Simulation summary

Crystal; Symmetry; System; Method; Remark; Magnetization M [μB per atom]; experiment
HfIrCoAl; F-43m, No. 216; (1 1 0) surface plane, film thickness 6.5 Å; DFT-r2SCAN; -; 0.24; -
beta-BiFeO3; Pnma; (100) surface, 8.3 Å film; DFT-PBEsol; not the ground state; 0.72; -
Mn4GaAl; Cmmm; (100) surface, 7.8 Å film; HISS; -; 2.51; -
CoNiZn2; Fm-3m, No. 225; (1 1 0) surface plane, film thickness 6.0 Å; DFT-PBEsol; -; 0.20; -
MnCo4; P-1, No. 2; -; BEEF-vdW; -; 1.90; -
Ti5Zn4Al; P4/mmm, No. 123; (1 1 0) surface plane, film thickness 7.9 Å; DFT-HSE06; -; 0.64; -
TaMnRuGa; F-43m; (110) surface, 8.5 Å film; DFT (LDA); -; 0.38; -
CrIr3; Pm-3m; -; r²SCAN+SOC; -; 0.35; -
Mn2PtAg; F222, No. 22; -; DFT-r2SCAN; -; 2.18; -
V4Fe4Ir5; I4/m, No. 87; (1 0 0) surface plane, film thickness 9.4 Å; DFT-r2SCAN; doubtful; 0.76; -
B1 americium phosphide; -; (1 1 0) surface plane, film thickness 8.0 Å; DFT-PBEsol; -; 3.00; -
BaCo2N2; -; (101) slab, ca. 8 Å thick, in the ordered crystal's own setting, outermost Co sites occupied by Fe; BEEF-vdW; doubtful; 0.09; -
L10 FeNi; P4/mmm; -; DFT-PBEsol; -; 1.58; Fe0.5Ni0.5 (alloy, Fm-3m): saturation moment per atom = 1.69 μB (experimental value quoted from Swartzendruber et al.)
Ba2CuP2O8; C2/m, No. 12; -; DFT-r2SCAN; not the ground state; 0.08; -
WFe5Al4; P4/mmm; (101) surface, 5.6 Å film; DFT-PBEsol; -; 0.59; -
MnAu4Ag; P4/mmm, No. 123; (1 1 0) surface plane, film thickness 9.5 Å; HSEsol; not the ground state; 0.80; -
Ir3Fe4; I4/mmm, No. 139; -; DFT-PBEsol; -; 1.47; -
NiNbGe2; P4/nmm, No. 129; -; HSE12s; -; 0.25; -
CoNiCu4; R-3m, No. 166; (11-20) surface plane, film thickness 5.7 Å; DFT-PBEsol; -; 0.29; -
MnFe2Ni3; P4/nmm, No. 129; -; DFT (LDA); -; 1.34; -
Fe4Al3; I4/mmm; (001) surface, 9.8 Å film; DFT-r2SCAN; -; 1.34; -
MoMn2Al; -; (110) slab, roughly 8 Å in thickness, outermost Al sites occupied by Sn; DFT-r2SCAN; doubtful; 1.18; -
RhCo; I41/amd; (110) surface, 7.7 Å film; DFT-HSE06; -; 1.66; -
Li3SbNi2O6; C2/m; (010) surface, 13.4 Å film; DFT-HSE06; -; 0.33; -